According to DFT (r2SCAN), B3 MgTe has a V/N of 34 Å3/atom. Experimentally, MgTe (P63mc) has a volume of 33.00 Å³/atom (diffraction).

According to DFT (r2SCAN), CaAuAs (P63mc, hexagonal) (remark: doubtful) has a V/N of 22 Å3/atom.

According to AM05, LuRh2PtB (P4/mmm, tetragonal) has a V/N of 14 Å3/atom.

According to DFT (PBEsol), Ba2Sb (Fm-3m) has a V/N of 45 Å3/atom.

At the PET-MAD-S 1.6 (machine-learned potential) level, CsRbLiAlH6 (P3m1) shows a V/N of 16 Å3/atom.

At the hybrid DFT (HSE06) level, CdSnSiO5 (C2/c, monoclinic) shows a V/N of 12 Å3/atom.

At the DFT (r2SCAN) level, Sr2OsO6 (P-3, trigonal) shows a V/N of 13 Å3/atom.

According to DFT (PBEsol), GaAlB2N4 (R3m, rhombohedral) (at 3 GPa) has a V/N of 8 Å3/atom.

According to DFT (PBEsol), AlPb (P4/mmm) has a V/N of 24 Å3/atom.

According to DFT (LDA), layered perovskite Rb2MnF4 has a V/N of 16 Å3/atom.

According to DFT (PBEsol), HfZr3Zn2 (P4mm) has a V/N of 20 Å3/atom.

At the GFN1-xTB (tight binding) level, Ge (I4/mmm, tetragonal) shows a V/N of 26 Å3/atom. Experiment gives Ge (Fd-3m) a volume of 22.63 Å³/atom (diffraction).

According to MACE-MPA-0 (machine-learned potential), Ta2NbAsP2 (Amm2, orthorhombic) (-3% uniaxial strain along [001]) has a V/N of 16 Å3/atom.

According to DFT (r2SCAN), Sr2AlNbO6 (P4/mmm) has a V/N of 12 Å3/atom.

At the r2SCAN+D3(BJ) level, Zr2S4Br3Cl (P1, triclinic) shows a V/N of 26 Å3/atom.

At the PET-MAD-S 1.6+D3(BJ) (machine-learned potential) level, MgCdSSe (Pmm2, orthorhombic) shows a V/N of 25 Å3/atom.